First-principles data

With r²SCAN, we obtain for ZrCr2 (space group Cmcm) a stiffness matrix element C11 of 169 GPa, a stiffness matrix element C12 of 48.0 GPa, a stiffness matrix element C13 of 27.7 GPa, a stiffness matrix element C22 of 138 GPa, a stiffness matrix element C23 of 65.5 GPa and a stiffness matrix element C33 of 142 GPa.
With r²SCAN, we obtain for Bi2O2(SO4) (space group No. 15) a stiffness matrix element C11 of 158 GPa, a stiffness matrix element C12 of 81.0 GPa, a stiffness matrix element C13 of 73.0 GPa, a stiffness matrix element C22 of 117 GPa, a stiffness matrix element C23 of 57.2 GPa and a stiffness matrix element C33 of 148 GPa.
Calculations on alpha-sodium monouranate with r²SCAN yield a stiffness matrix element C11 of 105 GPa, a stiffness matrix element C12 of 34.5 GPa, a stiffness matrix element C13 of 29.2 GPa, a stiffness matrix element C22 of 68.2 GPa, a stiffness matrix element C23 of 46.2 GPa and a stiffness matrix element C33 of 275 GPa.
Calculations on tetragonal silver gallium sulfide with r²SCAN yield a stiffness matrix element C11 of 90.2 GPa, a stiffness matrix element C12 of 60.0 GPa, a stiffness matrix element C13 of 59.5 GPa, a stiffness matrix element C33 of 79.2 GPa, a stiffness matrix element C44 of 24.0 GPa and a stiffness matrix element C66 of 33.0 GPa. In experiments on it, the C11 is 87.9 GPa (chalcopyrite, Brillouin scattering), the C12 is 58.4 GPa (tetragonal, single crystal, 298 K), the C13 is 59.6 GPa (average of published measurements), the C33 is 75.8 GPa (chalcopyrite, Brillouin scattering), the C44 is 24.1 GPa (tetragonal, single crystal, 298 K) and the C66 is 30.8 GPa (chalcopyrite, Brillouin scattering).
With r²SCAN, we obtain for Au2AgSb (space group Pmmm) a stiffness matrix element C44 of 54.3 GPa, a stiffness matrix element C55 of 16.3 GPa and a stiffness matrix element C66 of 32.5 GPa.
With r²SCAN, we obtain for Mg3PdAg2 (space group No. 123) a stiffness matrix element C11 of 103 GPa, a stiffness matrix element C12 of 69.0 GPa, a stiffness matrix element C13 of 67.5 GPa, a stiffness matrix element C33 of 95.8 GPa, a stiffness matrix element C44 of 56.2 GPa and a stiffness matrix element C66 of 51.7 GPa.
With r²SCAN, we obtain for Ag2Zn7Ga2 (space group No. 12) a stiffness matrix element C44 of 11.1 GPa, a stiffness matrix element C55 of 27.6 GPa, a stiffness matrix element C66 of 25.3 GPa, a stiffness matrix element C15 of 14.4 GPa, a stiffness matrix element C25 of -0.1 GPa and a stiffness matrix element C35 of -4.6 GPa.
With r²SCAN, we obtain for Sr2Rh5Zn5 (space group No. 47) a stiffness matrix element C11 of 222 GPa, a stiffness matrix element C12 of 94.4 GPa, a stiffness matrix element C13 of 69.2 GPa, a stiffness matrix element C22 of 181 GPa, a stiffness matrix element C23 of 66.0 GPa and a stiffness matrix element C33 of 182 GPa.
With r²SCAN, we obtain for LiReO4 (space group P-1) a stiffness matrix element C44 of 13.8 GPa, a stiffness matrix element C55 of 16.0 GPa, a stiffness matrix element C66 of 21.5 GPa, a stiffness matrix element C14 of 2.8 GPa, a stiffness matrix element C15 of -2.4 GPa and a stiffness matrix element C16 of 5.0 GPa.
Calculations on Ti5Cu (space group No. 65) with r²SCAN yield a stiffness matrix element C44 of 57.3 GPa, a stiffness matrix element C55 of 78.6 GPa and a stiffness matrix element C66 of 60.9 GPa.
With r²SCAN, we obtain for V4SiSe8 (space group F-43m) a stiffness matrix element C11 of 99.5 GPa, a stiffness matrix element C12 of 35.2 GPa and a stiffness matrix element C44 of 44.6 GPa.
Calculations on CaSn2F6 (space group P-1) with r2SCAN+rVV10 yield a stiffness matrix element C24 of -0.2 GPa, a stiffness matrix element C25 of -4.0 GPa, a stiffness matrix element C26 of -0.9 GPa, a stiffness matrix element C34 of -2.6 GPa, a stiffness matrix element C35 of 5.0 GPa and a stiffness matrix element C36 of -2.2 GPa.